optB88-vdW gives RuGe2 (space group C2/m) a calculated band gap of 0.00 eV. HSE06 predicts that AgSeO3 (space group P21/m) (+4.5% biaxial strain in the (001) plane) (remark: doubtful: two programs disagree under PBEsol) has a calculated band gap of 2.22 eV. GLLB-SC gives ordered Al$_{0.5}$In$_{0.5}$N (space group Pmc2$_{1}$) a calculated band gap of 2.55 eV. Measurements on Al0.5In0.5N (alloy, wurtzite, P63mc) find an optical gap of 2.56 eV (film, sputtered on sapphire, degenerate n-type 10^20-10^21 cm-3, Burstein-Moss shifted). PBEsol predicts that rocksalt zinc monoxide (space group Fm$\bar{3}$m) (under biaxial strain of -0.75% in the (110) plane) (remark: doubtful: two programs disagree under PBEsol) has a calculated band gap of 0.90 eV. Measurements on unstrained ZnO (hexagonal) find a band gap of 3.3 eV (298 K, direct, approximate). HSE12s gives dhcp palladium (uniaxial strain ε = -1.6% along [11$\bar{2}$0]) a calculated band gap of 0.00 eV. In the lab, unstrained Pd (phase not stated) shows a band gap of 0 eV (a metal, no gap). HSE06+D3(BJ) gives ScAuTe3 (space group Cmc21) a calculated band gap of 0.00 eV. HSE06 gives Cu2MnI4 (space group I-42m) a calculated band gap of 3.24 eV. TASK predicts that AuGaSe$_{2}$ (space group I$\bar{4}$2d) (remark: doubtful: so small a gap may close between the k-points) has a calculated band gap of 0.09 eV. HSE06 gives Ga$_{3}$BP$_{4}$ (space group P$\bar{4}$m2) a calculated band gap of 1.40 eV. N12-SX predicts that GeO2 (space group C2221) has a calculated band gap of 5.59 eV. Experimentally, GeO2 (rutile, P42/mnm) has a band gap of 4.68 eV (10 K, optical absorption). PBEsol gives SrLaGa$_{4}$ (space group I$\bar{4}$m2) a calculated band gap of 0.00 eV. rVV10 predicts that ClBr (space group P2$_{1}$/c) has a calculated band gap of 1.10 eV. optPBE-vdW predicts that Nb$_{3}$RuCN$_{3}$ (space group Pm) has a calculated band gap of 0.00 eV. HSE06 gives romarchite (tin(II) oxide) (remark: doubtful) a calculated band gap of 0.25 eV. In the lab, SnO (P4/nmm) shows a band gap of 0.7 eV. LDA predicts that ZrCu$_{3}$NiGa (space group R3m) has a calculated band gap of 0.00 eV. PBEsol+DMFT gives VNi5 (space group Cmmm) a calculated band gap of 0.00 eV. evGW0@r²SCAN predicts that In$_{2}$GaAlSb$_{4}$ (space group Pmm2) has a calculated band gap of 0.80 eV. mBJ gives CdAlSbTe (space group R3m) (on the lattice of CdAlBiTe) a calculated band gap of 1.47 eV. HSE06 gives CuAuZnGeS$_{4}$ (space group I$\bar{4}$) a calculated band gap of 1.55 eV. rSCAN predicts that BiTeSe (space group C2/m) has a calculated band gap of 0.39 eV. PBEsol predicts that Sc2ZnAl (space group P4/mmm) (+1% biaxial strain in the (110) plane) has a calculated band gap of 0.00 eV. HSE06 gives CaMgAsO4F (space group C2/c) (at 12 GPa) a calculated band gap of 6.90 eV. r²SCAN gives SrPdO$_{3}$ (space group C2/m) (under biaxial strain of -1% in the (010) plane) a calculated band gap of 1.75 eV. HSE03 gives RbSiH2 (space group C2) (+1% biaxial strain in the (100) plane) a calculated band gap of 2.69 eV.